| Compound | Space group | Case | Functional | Remark | Result | measured |
|---|---|---|---|---|---|---|
| rhombohedral TiHfCN(112̄0) | R3m | film thickness 6.3 Å | r²SCAN+SOC | - | electron work function 3.33 eV | - |
| hexagonal BN | P6̄m2 | atomically thin sheet, 2L | DFT-HSE06 | doubtful | IP 6.60 eV | - |
| orthorhombic Ta₂O₅(010) | Cmmm | film thickness 6.6 Å | DFT-r2SCAN | - | IP 5.88 eV | - |
| orthorhombic Au₄In₄SnSb₃ | Amm2 | - | DFT-PBEsol | - | cell volume per atom 24.5 Å³/atom | - |
| orthorhombic TaNbCS(010) | Imm2 | film thickness 9.5 Å | DFT-PBE | doubtful: it includes the strain energy of another functional's geometry | surface energy γ 2.29 J/m^2 | - |
| NiN2O6 | Pa-3 | neutral O vacancy, 36-atom cell | DFT-PBE | - | computed HOMO-LUMO gap 0.700 eV | - |
| monoclinic MgSiO₃(100) | C2/m | film thickness 12.6 Å | LAK | - | computed smallest direct gap 5.452 eV | bulk MgSiO3 (enstatite, Pbca): band gap = 8.8 eV (300 K, normal-incidence specular reflectance) |
| NbWCN | P3m1 | (11-20) surface, 5.8 Å film | DFT (LDA) | doubtful: it includes the strain energy of another functional's geometry | surface energy γ 3.81 J/m^2 | - |
| trigonal Na₃LiS₄ | P3m1 | - | DFT-PBEsol | - | unit-cell parameter a 4.346 Å; lattice parameter c 19.93 Å | - |
| orthorhombic HfTiN(100) | Pmn2₁ | film thickness 7.9 Å | PW91 | - | electron work function 2.69 eV | - |
| tetragonal SiGe | I4̄m2 | neutral silicon vacancy defect (Vac_Si) (next to 2 Ge and 2 Si), 30 atoms per supercell | DFT-PBE | - | computed max. energy gap near EF 0.200 eV; computed HOMO-LUMO gap 0.000 eV | Si0.5Ge0.5 (alloy, amorphous): optical gap = 1.43 eV (film, hydrogenated a-Si,Ge:H, about 50 at.% Ge, magnetron sputtered, Tauc plot) |
| Ti₂AlC MAX phase(112̄0) | - | film thickness 7.6 Å | optB88-vdW | doubtful: it includes the strain energy of another functional's geometry | surface energy γ 2.71 J/m^2 | - |
| orthorhombic Ta₂AsP(010) | Imm2 | film thickness 8.5 Å | DFT-PBE | - | mean distance to the closest neighbouring atom 2.534 Å; extent of the slab's atomic coordinates along the surface normal 7.098 Å; minimum interatomic distance 2.458 Å | - |
| Co₂B | - | slab model of the (101) surface, thickness t ≈ 8 Å | WC | - | electron work function 4.80 eV | - |
| trigonal Ge₃Si | P3m1 | antimony replacing silicon (Sb_Si), substituted fraction x = 1/9 | DFT-PBEsol | - | computed HOMO-LUMO gap 0.000 eV | - |
| GeSi2 | C2/m | (001) surface, 10.0 Å film, hydrogen-capped | PBE0@PBE | - | computed Eg 2.58 eV | - |
| monoclinic GeSiO₄(010) | Pc | film thickness 15.3 Å | DFT-PBEsol | - | surface energy γ 1.74 J/m^2 | - |
| cubic Pt | Fm3̄m | - | DFT (LDA) | - | cell volume per atom 14.7 Å³/atom | volume = 15.09 Å³/atom (diffraction) |
| galena (PbS) | - | (001) face, film thickness 14.8 Å | DFT-r2SCAN | - | computed Eg 1.08 eV | bulk PbS (NaCl type, Fm-3m): band gap = 0.42 eV |
| KLiTa2O6 | R3 | - | DFT-PBE | - | unit-cell parameter a 5.634 Å; lattice parameter c 14.09 Å | - |
| trigonal HfVS₄ | P3̄m1 | niobium replacing vanadium (Nb_V), substituted fraction x = 1/4 | rev-vdW-DF2 | - | N(E) within ~0.4 eV of EF 0.374 states/eV per atom; DOS spin polarization near EF 64.16 %; net spin magnetisation per cell 3.949 μB; highest spin magnetic moment among all atomic sites 1.227 μB | - |
| H2Mg2SiO5 | Cm | neutral H vacancy (site 1 of 2), 40-atom cell | DFT (LDA) | doubtful: a label or description may not fit the structure that was computed | highest spin magnetic moment among all atomic sites 0.249 μB | - |
| TiSi | Cmmm | (100) surface, 10.9 Å film | DFT-PBE | - | electron work function 3.87 eV | - |
| HfTe2 | P-3m1 | - | DFT-PBEsol | - | N(E) within ~0.2 eV of EF 0.296 states/eV per atom; mean carrier speed at the Fermi energy 5.290 10⁵ m/s | - |
| monoclinic NiCu₅(100) | C2/m | film thickness 4.1 Å | DFT-PBEsol | - | N(E) within ~0.2 eV of EF 0.435 states/eV per atom | - |
| rock-salt NaI | - | neutral iodine vacancy defect (Vac_I), 32 atoms per supercell | DFT-PBEsol | - | mean outward relaxation of the nearest neighbours around the defect -0.072 Å; largest displacement magnitude among host-lattice atoms 0.072 Å | - |
| tetragonal Zr₂AlAsTe₂ | P4̄m2 | germanium replacing arsenic (Ge_As), 12.5% Ge substitution | PBE+D3(BJ) | - | N(E) within ~0.4 eV of EF 0.270 states/eV per atom | - |
| orthorhombic HfGeO₄ | Pmn2₁ | vanadium replacing hafnium, substituted fraction x = 1/4 | rVV10 | - | net spin magnetisation per cell 0.998 μB; highest spin magnetic moment among all atomic sites 0.894 μB | - |
| orthorhombic Ni₂CuSn(001) | Cmcm | film thickness 8.6 Å | revPBE | - | N(E) within ~0.2 eV of EF 0.604 states/eV per atom | - |
| Hf2Ti3N5 | R-3m | Zr substituting for Ti (site 1 of 2), 16.7% Zr | DFT-PBEsol | - | unit-cell parameter a 3.096 Å; lattice parameter c 37.63 Å; avg. dopant–NN distance (6 neighbors) 2.277 Å; relative variation of the volume per atom 2.421 % | - |
| tetragonal Bi₂O₂S(100) | I4/mmm | film thickness 5.7 Å | PBE+D3 | - | surface energy γ 1.05 J/m^2 | - |
| ullmannite NiSbS | - | - | DFT-PBEsol | - | N(E) within ~0.4 eV of EF 0.457 states/eV per atom | - |